crystal; space group; system; measured; theory; remark; result
cubic gadolinium dihydride; Fm-3m, cubic; (100) facet, terminated by a half layer of Gd, with 2 H beneath; -; DFT-r2SCAN; -; scalar surface stress ½ Tr f (positive if tensile) 0.2 N/m
Be2SeS; I-42d; F on S's site, in the growth that favours it most; -; r2SCAN with HSE06 band edges; -; "formation energy at the VBM for charge state +1 -0.16 eV; formation energy at the VBM for charge state -1 6.16 eV"
tetragonal BaNi2P4; I4/mmm, tetragonal; neutral missing Ba atom (v_Ba), Ba-rich conditions; -; DFT-r2SCAN; -; formation energy 4.11 eV
tetragonal AgCd2AlS4; I-42m, tetragonal; F replacing S (F_S); -; r2SCAN with HSE06 band edges; further charges may be stable; "transition level ε(+1/-1) measured from the VBM 1.94 eV; transition level ε(+1/-1) measured down from the CBM 0.53 eV"
Ca2Ru0.5Sb1.5O7; Fd-3m; random alloy; -; DFT-r2SCAN; -; V/N 12.5 Å^3/atom
perovskite strontium cobaltate; -; -; net moment = 0.5 μB/atom (on a bulk sample); DFT-r2SCAN; -; total magnetic moment per atom 0.60 μ_B/atom
orthorhombic Sr2GaAsSe5; Cmc2_1, orthorhombic; (010) facet, terminated by a half layer of Se, with Se beneath; -; r2SCAN+rVV10; -; surface relaxation Δz of the outer Se atoms (relative to the slab center, outward positive) 0.00 Å
Cu2HgSiTe3Se; Cm; -; -; r2SCAN+rVV10 with HSE06 band edges; -; "Fermi-level limit for hole doping measured upward from the top of the valence band -0.20 eV; n-type doping limit below the CBM 0.27 eV"
monoclinic Tl2FeCl2F2; C2/m, monoclinic; -; -; r2SCAN+U+rVV10; -; total magnetic moment per atom 0.00 μ_B/atom
rhombohedral ordered Hf0.75Zr0.25S2; R-3m, rhombohedral; excess electron self-trapped as a small polaron; -; r2SCAN+rVV10; no self-trapped carrier was found; trapping energy 0.00 eV
TlIn3F10; Pmma; In and Tl on each other's sites, charge: 0; -; DFT-r2SCAN; -; swap energy ΔE_swap for two nearby atoms 3.73 eV
monoclinic zirconium oxide; -; Cl replacing O paired with Si replacing Zr (Cl_O–Si_Zr); -; DFT-HSE06; the host may rearrange around Cl_O–Si_Zr(+3); "transition level ε(+3/+1) measured from the VBM 0.50 eV; transition level ε(+3/+1) measured down from the CBM 4.70 eV"